DFT results

DFT (PBEsol) run on fcc copper finished: volume = 11.4 Å³ per atom [expt.: volume 11.83 Å³/atom (diffraction)]
DFT (r2SCAN) run on In₄Ga₃P₆As (No. 8), Sn_P center (site 5 of 6), sublattice concentration 1/12 finished: lattice parameter along the a axis = 18.02 angstrom, length of lattice vector b = 4.061 angstrom, c lattice constant = 10.04 angstrom, mean dopant–neighbour distance over the 4 closest atoms = 2.676 angstrom, per-atom volume change ΔV/V_0 = 2.503 %
PBE0 run on MgScAlO₄ (No. 160), Ti_Al center, ε_biaxial = +0.5%, strain plane (0001) in the ordered-cell basis, doping level 1/4 finished: calculated largest eigenvalue gap in the neighborhood of the Fermi level = 4.333 eV, calculated highest occupied to lowest unoccupied eigenvalue gap = 0.000 eV, largest atomic spin magnetic moment = 0.866 μ_B
HSEsol run on K2Pb2Si2O7 (P-3), P substituting for O (2-fold site), 1 in 14 (remark: doubtful) finished: calculated largest eigenvalue gap in the neighborhood of the Fermi level = 1.545 eV, M_tot per cell = 0.333 μ_B, largest atomic spin magnetic moment = 0.122 μ_B
revPBE+D3(BJ) run on LaLuCO (R3m), (11-20) surface, 5.3 Å film finished: calculated band gap E_g = 0.23 eV
DFT (PBE) run on hexagonal Ni₃Sn, (0001) slab, film thickness 4.3 Å finished: electronic density of states near the Fermi level (within about 0.2 eV) = 1.456 states/eV per atom
DFT (PBEsol) run on magnesium oxide (MgO), slab cut parallel to the (001) plane, about 10 Å thick, with nickel in place of the outermost magnesium finished: work function φ = 4.60 eV
MS2 run on Al₂Cu (No. 47), (110) slab, film thickness 4.3 Å (remark: doubtful: it includes the strain energy of another functional's geometry) finished: surface energy σ = 1.11 J m-2
WC run on vanadium phosphide (VP), slab cut parallel to the (10-10) plane, about 8 Å thick, with selenium in place of the outermost phosphorus finished: electronic density of states near the Fermi level (within about 0.2 eV) = 1.023 states/eV per atom, largest atomic spin magnetic moment = 0.000 μ_B
MACE-MPA-0+D3(BJ) (machine-learned potential) run on NaBiS2 (R-3m), (11-20) surface, 6.0 Å film finished: surface energy σ = 0.83 J m-2
DFT (LDA) run on bismuth tellurochloride (BiTeCl) (No. 186), 2D sheet, 1 monolayer (remark: doubtful) finished: electron affinity = 5.28 eV
DFT (PBEsol) run on ordered SrHf₀.₅Zr₀.₅O₃ (No. 87) finished: formation energy from the elements = -3.46 eV atom⁻¹
DFT (LDA) run on In4Te2SeS (Cm), sheet, 2 layers (remark: doubtful) finished: electron affinity = 4.42 eV
DFT (r2SCAN) run on Ta3Al5 (Pmmm) finished: electronic density of states near the Fermi level (within about 0.4 eV) = 0.443 states/eV per atom
MACE-MPA-0 (machine-learned potential) run on MoPt2-type VNi₂, (110) slab, film thickness 10.2 Å finished: surface energy σ = 2.27 J m-2
DFT (PBE) run on MnFePtCo (No. 99), (110) slab, film thickness 4.1 Å finished: net magnetic moment μ = 2.28 μ_B/atom